Simulation summary

[HSE03] stannite Cu2GeHgS4, +2.25% equibiaxial strain in (001): calculated smallest direct gap = 0.695 eV; vs experimental value: unstrained Cu2GeHgS4 (high-temperature orthorhombic, Pmn21): band gap = 1.6 eV
[HSE06@PBE] WMoSe2Te2 in P-6m2: calculated smallest direct gap = 1.313 eV
[GLLB-SC] HfO4Sn in R-3m, No. 166, at 5 GPa: calculated smallest direct gap = 5.223 eV
[PBEsol] zinc-blende BeS in F-43m, -1.5% uniaxial strain along [001]: calculated smallest direct gap = 5.513 eV
[MS2] GaIn3P4 in P-43m, No. 215: calculated smallest direct gap = 1.062 eV; vs experimental value: In0.75Ga0.25P (P63mc): band gap = 1.6 eV (nanostructure, 10 K, photoluminescence assigned to band-to-band emission)
[PBE] Al2InN4Sc in P3m1, No. 156, at 3 GPa: calculated smallest direct gap = 1.619 eV
[r2SCAN+D4] Ga2TeSe in P-3m1, -3.6% uniaxial strain along [0001], other dimensions held: calculated smallest direct gap = 0.721 eV; vs experimental value: GaTe0.5Se0.5 (alloy, monoclinic, C2/m): band gap = 1.8 eV (nanostructure, photoluminescence)
[r2SCAN] Sr2SnTiO6 in Fm-3m: calculated smallest direct gap = 3.583 eV
[PBE] AgNaO6Ta2 in R3, No. 146, at 2 GPa: calculated smallest direct gap = 2.020 eV
[GW (G₀W₀@PBE)] Be2YN2Cl in P-6m2, -0.8% biaxial strain in the (0001) plane: calculated smallest direct gap = 3.277 eV
[HSE06@PBE] sodium metathioborate in P2_1/c, No. 14: calculated smallest direct gap = 3.162 eV
[r2SCAN] Cu2KNbSe4 in Ama2, No. 40, (001) plane strained biaxially by -2.4%, remaining dimensions unchanged: calculated smallest direct gap = 1.627 eV
[PBEsol0] zinc-blende cadmium(II) oxide: calculated smallest direct gap = 1.586 eV; vs experimental value: CdO (Fm-3m): smallest direct gap = 2.3 eV (approximate)
[HSE06] hexagonal cadmium sulphide: calculated smallest direct gap = 1.956 eV; vs experimental value: band gap = 2.42 eV
[GW (G₀W₀@LDA)] O4SiSn in Cmmm, No. 65, -1.5% equibiaxial strain in (100): calculated smallest direct gap = 4.580 eV
[PBE0@PBE] Hf2LaNaO6 in Amm2, No. 38: calculated smallest direct gap = 6.687 eV